Within DFT-PBE, TbPd3In2 (P-3m1) is found to have a heat of formation of -0.71 eV/atom.
Within HSEsol, Ba2Cl2O2Pd (I4/mmm, No. 139) is found to have a heat of formation of -2.20 eV/atom.
Ag2I4LiNa (P2/m, No. 10) was studied in DFT-r2SCAN, where its heat of formation equals -0.84 eV/atom.
Within DFT-HSE06, HMgNa3O8P2 (P-1, No. 2) is found to have a heat of formation of -2.33 eV/atom.
Within r²SCAN+D4, Bi2Ir3SbTi3 (P3m1, No. 156) is found to have a heat of formation of -0.69 eV/atom.
Within HSEsol, Ag2AsK (I4_1/amd, No. 141) is found to have a heat of formation of -0.12 eV/atom.
Bi2S2Se (R3m, No. 160) was studied in r²SCAN+D4, where its heat of formation equals -0.43 eV/atom.
LaBe3As3 (P-31m) was studied in DFT-r2SCAN, where its heat of formation equals -0.66 eV/atom.
Within DFT-r2SCAN, Br2CsIn (Cmcm, No. 63) is found to have a heat of formation of -1.37 eV/atom.
Within DFT-r2SCAN, Br2Hg3Te2 (I2_13, No. 199) is found to have a heat of formation of -0.43 eV/atom.
KNbS2 (P6_3/mmc, No. 194) was studied in HSE06+D3, where its heat of formation equals -1.46 eV/atom.
In experiments on HBO2 (phase not stated), the formation enthalpy is -794.25 kJ/mol (298.15 K). metaboric acid (Cmc2_1, No. 36) was studied in r²SCAN+rVV10, where its heat of formation equals -1.95 eV/atom.
iron(II) phosphite (Pnma, No. 62) was studied in r²SCAN+U, where its heat of formation equals -1.74 eV/atom.
Within DFT-PBE, LaPSe (Pnma, No. 62) is found to have a heat of formation of -1.50 eV/atom.
Within DFT-r2SCAN, F6HgMo2 (Fm-3m, No. 225) is found to have a heat of formation of -2.16 eV/atom.
Cu2S3Si (Imm2, No. 44) was studied in DFT-r2SCAN, where its heat of formation equals -0.54 eV/atom.
Within DFT-r2SCAN, ordered Cs0.5Rb0.5Te (P-6m2, No. 187) is found to have a heat of formation of -1.02 eV/atom.
Cr3Fe2O12 (R32, No. 155) was studied in r²SCAN+U, where its heat of formation equals -1.59 eV/atom.
Experimentally, AgSc (Pm-3m) has a formation enthalpy of -52.5 kJ/mol, or -0.272 eV/atom. Within DFT-r2SCAN, B2 AgSc is found to have a heat of formation of -0.27 eV/atom.
Sc3SnB4 (P-6m2) was studied in DFT-PBE, where its heat of formation equals -0.76 eV/atom.
SrCu (P63/mmc) was studied in DFT-r2SCAN, where its heat of formation equals -0.08 eV/atom.
In experiments on Na2SO4 (Fddd), the formation enthalpy is -330.9 kcal/mol, or -2.05 eV/atom (orthorhombic). thenardite (sodium sulfate) was studied in DFT-PBE, where its heat of formation equals -1.80 eV/atom.
CrF6W (P312, No. 149) was studied in r²SCAN+U, where its heat of formation equals -2.76 eV/atom.
Within DFT-r2SCAN, NbCo3Pt4 (P4/mmm) is found to have a heat of formation of -0.35 eV/atom.